Simulation summary

Q: What does vdW-DF-cx give for the (010) surface of Ga2AlP3 (space group Cc) (11.6 Å film)?
A: The electron affinity (EA) is 4.34 eV.

Task: estimate the r2SCAN meta-GGA result for a (100)-oriented surface of BaZnGe3 (space group I4mm) (7.1-Å-thick slab).
Answer: surface energy γ 0.50 J m-2

Task: estimate the HSE06+D3(BJ) result for a sheet of WMoS4 (space group Cmm2) (1 layer).
Answer: calculated energy band gap 2.20 eV
When WMoS4 (alloy, P63/mmc) is measured, the band gap is 2.2 eV (1 layer, 300 K, scanning tunnelling spectroscopy).

Task: estimate the PBEsol+D3(BJ) result for Bi substituting for Sb in Ga4SnSb2Se (space group I-42m) (1 in 10) (remark: doubtful: it includes the strain energy of another functional's geometry).
Answer: ΔE_sub 0.42 eV

Q: What does r2SCAN+SOC give for a (110)-oriented surface of Ag2CuIn4 (space group C2/m) (12.2-Å-thick slab) (remark: doubtful)?
A: The mean density of states in a window of roughly ±0.2 eV centred on EF is 0.409 states/eV per atom.

Task: estimate the DFT (PBEsol) result for the neutral Si_Sn defect (next to 2 Ge and 2 Si) in Si5Ge3Sn2 (space group Cm) (calculated in a cell of 30 atoms).
Answer: calculated energy gap between occupied and unoccupied states 0.151 eV

Task: estimate the HISS result for a neutral Zn vacancy (next to 4 Te) in Cd4Zn4S5Te3 (space group P3m1) (48-atom cell) (remark: doubtful: the run may have ended in a false, metastable or unconverged electronic or spin state).
Answer: calculated largest energy gap near the Fermi level 0.717 eV, calculated energy gap between occupied and unoccupied states 0.000 eV, total magnetic moment per cell 0.000 μB and maximum atom-resolved spin moment 0.025 μB

Q: What does DFT (PBEsol) give for a slab cut parallel to the (110) plane of Cd2ZnSe3 (thickness ≈ 8 Å, indexed as {21-30} in the underlying hexagonal cell)?
A: The electron affinity (EA) is 4.14 eV.